{"formula": "NaLi2Bi", "sg": "Immm, No. 71", "xc": "SevenNet-0 (machine-learned potential)", "V/N [Å³/atom]": 21.6}
{"formula": "ordered Cd0.2Hg0.4Zn0.4Se", "sg": "I-4m2, No. 119", "xc": "HSE06", "calculated minimum vertical band gap [eV]": 0.974}
{"formula": "ordered Mg0.5Cd0.5Se", "sg": "R3m, No. 160", "xc": "HSE06", "calculated band-gap energy [eV]": 2.28}
{"formula": "Nb2MoSi6", "sg": "C222, No. 21", "xc": "PBEsol", "elastic Debye temperature θD [K]": 691.7}
{"formula": "KH2N", "sg": "P21/m, No. 11", "xc": "HSEsol", "calculated band-gap energy [eV]": 3.47}
{"formula": "CrSnO2", "sg": "P63/mmc, No. 194", "case": "biaxially strained by +0.75% in the (11-20) plane", "xc": "TASK", "calculated band-gap energy [eV]": 0.00}
{"formula": "VW2", "sg": "C2/m, No. 12", "xc": "PBEsol", "ΔHf [eV atom⁻¹]": -0.10}
{"formula": "ScHOSe", "sg": "P21/m, No. 11", "xc": "TASK", "calculated band-gap energy [eV]": 2.25}
{"formula": "Pd3Sn", "sg": "R-3m", "xc": "PET-OMat-S (machine-learned potential)", "V/N [Å³/atom]": 16.5, "experimental value": "Pd3Sn (Pm-3m): volume 15.61 Å³/atom (diffraction)"}
{"formula": "Ru2Co", "sg": "P-62m", "xc": "vdW-DF2", "ΔHf [eV atom⁻¹]": 0.09}
{"formula": "ReRh2", "sg": "Cmcm, No. 63", "case": "+2% (010) biaxial strain, out-of-plane dimension fixed", "xc": "WC", "average DOS within approximately ±0.2 eV of the Fermi level [states/eV per atom]": 0.685}
{"formula": "KBaSb", "sg": "F-43m, No. 216", "xc": "PET-OMat-S (machine-learned potential)", "V/N [Å³/atom]": 47.4}
{"formula": "MnCo2Ge", "sg": "Fm-3m, No. 225", "case": "P = 7.5 GPa", "xc": "PBEsol", "remark": "without LO-TO splitting", "highest phonon wavenumber at q = 0 (without LO–TO splitting) [cm⁻¹]": 294}
{"formula": "ordered In0.6Al0.4P", "sg": "I-4m2, No. 119", "case": "biaxially strained by +1% in the (001) plane", "xc": "PBEsol", "calculated band-gap energy [eV]": 1.19, "experimental value": "In0.6Al0.4P (alloy, P63mc): band gap 2.23 eV (nanostructure, 300 K, photoluminescence)"}
{"formula": "SnPt3Se8", "sg": "C2/m", "xc": "r²SCAN+D3(BJ)", "remark": "without LO-TO splitting", "highest phonon wavenumber at q = 0 (without LO–TO splitting) [cm⁻¹]": 236}
{"formula": "RaSrBr4", "sg": "R-3m, No. 166", "case": "+3% (0001) biaxial strain, out-of-plane dimension fixed", "xc": "LDA+SOC", "calculated band-gap energy [eV]": 3.54}
{"formula": "Na3HF2", "sg": "Immm, No. 71", "case": "+0.8% axial strain in the [001] direction", "xc": "N12-SX", "calculated band-gap energy [eV]": 5.94}
{"formula": "WO3", "sg": "Pbcn, No. 60", "case": "-0.5% axial strain in the [100] direction", "xc": "r²SCAN", "E_strained − E_unstrained [meV per atom]": 1.753, "σ (uniaxial, tension positive) [GPa]": 1.383}
{"formula": "Sr2Pt3Cu", "sg": "R-3m, No. 166", "xc": "vdW-DF3-opt2", "average DOS within approximately ±0.4 eV of the Fermi level [states/eV per atom]": 0.451}
{"formula": "Ni2B", "sg": "I4/mcm, No. 140", "xc": "PBEsol", "lowest zone-center optical phonon frequency (negative if imaginary) [cm⁻¹]": 159.1}
{"formula": "GaAlInB2N5", "sg": "Cm, No. 8", "case": "biaxially strained by -2.4% in the (001) plane", "xc": "PBEsol", "remark": "without LO-TO splitting", "highest phonon wavenumber at q = 0 (without LO–TO splitting) [cm⁻¹]": 1032}
{"formula": "LaPtGe2Si", "sg": "I4mm, No. 107", "case": "fixed LaNiGe2Si cell", "xc": "r²SCAN", "average nearest-neighbor distance [Å]": 2.546, "average nearest-neighbor distance at the 5-coordinate Pt site [Å]": 2.439}
{"formula": "SrSnV2O8", "sg": "P-3m1, No. 164", "case": "biaxially strained by -4.5% in the (11-20) plane", "xc": "r²SCAN", "E_strained − E_unstrained [meV per atom]": 24.43, "half-trace of the in-plane stress tensor (compression negative) [GPa]": -5.699}
{"formula": "CsH2I", "sg": "Pmmn, No. 59", "xc": "PBEsol", "remark": "without LO-TO splitting", "highest phonon wavenumber at q = 0 (without LO–TO splitting) [cm⁻¹]": 4073}